Calculated properties

MACE-MPA-0 (machine-learned potential) predicts that Hf2ZrNi4Si4 in Immm, No. 71 (uniaxial strain ε = +1% along [001]) has an energy relative to the unstrained cell of 1.368 meV/atom and a uniaxial stress, positive in tension of 3.055 GPa.
mBEEF predicts that C15 YCo2 has a theoretical band gap of 0.00 eV. As measured, it has a band gap of 0 eV (a metal, no gap).
rVV10 gives Ir2CoPt in P4mm (spins parallel) a density of states within about 0.4 eV of the Fermi level of 1.269 states/eV per atom, a spin polarisation near the Fermi level of -15.54 % and a largest spin moment on one atom of 1.581 μB.
DFT-HSE06 gives Ag2MgSiO4 in I-4, No. 82 an onset of strong absorption (10 per μm) of 5.467 eV, a reflectance at 589 nm of 8.842 %, a refractive index at 589 nm of 1.846, an extinction coefficient at 589 nm of 0.000, a refractive index at 193 nm of 2.102 and an extinction coefficient at 193 nm of 0.402.
vdW-DF3-opt2 gives β-indium(II) selenide (relaxed from P63/mmc) a volume of 29.8 Å³ per atom.
DFT (LDA) gives CrCu5 in Cmmm a formation energy of 0.22 eV per atom.
DFT (LDA) gives Ca4Mg2As2BiSb in Cm, No. 8 (uniaxial strain ε = +1% along [001]) (remark: doubtful) a mean electron effective mass of 0.14 electron masses.
r2SCAN+D3(BJ)-ATM+SOC gives TaSn4S6Se4 in P3m1, No. 156 a volume of 23.7 Å³ per atom.
SCAN predicts that VMo2 in P-3m1, No. 164 has a density of states within about 0.2 eV of the Fermi level of 0.539 states/eV per atom, a mean Fermi velocity of 6.388 10⁵ m/s and an energy relative to the I4/mmm structure of 12.16 meV/atom.
DFT-PBEsol gives Cd3PbSeTe3 in P3m1, No. 156 a theoretical smallest direct gap of 0.564 eV.
DFT-r2SCAN gives La2TaPt4Si3 in P-4m2, No. 115 (using the Ca2TaPt4Si3 cell parameters) an elastic constant C33 of 257.4 GPa, an elastic constant C44 of 84.87 GPa, a Poisson's ratio (Hill average) of 0.369, a longitudinal speed of sound in a polycrystal of 4.684 km/s, a transverse speed of sound in a polycrystal of 2.131 km/s and an elastic Debye temperature of 272.9 K.
HISS gives Rh3Ni3Ru2Al8 in P4/mmm (+1% biaxial strain in the (001) plane) a volume of 12.6 Å³ per atom.